Calculated properties

Within PET-MAD-S 1.6 (machine-learned potential), AgBTe$_{2}$ (C2/m, #12) is found to have an atomic volume of 25.2 Å³/atom. NbAs2 (C2/m) (+1.5% biaxial strain in the (001) plane) was studied in optB86b-vdW, where its atomic volume equals 18.6 Å³/atom. Experiment gives unstrained NbAs2 (C2/m) a volume of 18.01 Å³/atom (295 K, diffraction). ZnP (P$\bar{1}$, #2) was studied in GGA-PBEsol, where its atomic volume equals 17.6 Å³/atom. Within DFT-LDA, RuRh2In (Fm-3m) is found to have an atomic volume of 14.8 Å³/atom. Within r2SCAN meta-GGA, SrMnRhAs$_{2}$ (F222, #22) is found to have an atomic volume of 20.3 Å³/atom. Within DFT-LDA, SiGe (R$\bar{3}$m, #166) is found to have an atomic volume of 20.6 Å³/atom. Ba$_{2}$MgSeO$_{6}$ (Fm$\bar{3}$m, #225) was studied in HSE06 hybrid DFT, where its atomic volume equals 12.5 Å³/atom. Mg$_{5}$SSe$_{4}$ (Immm, #71) (+2.4% [010] uniaxial strain) was studied in r2SCAN meta-GGA, where its atomic volume equals 20.1 Å³/atom.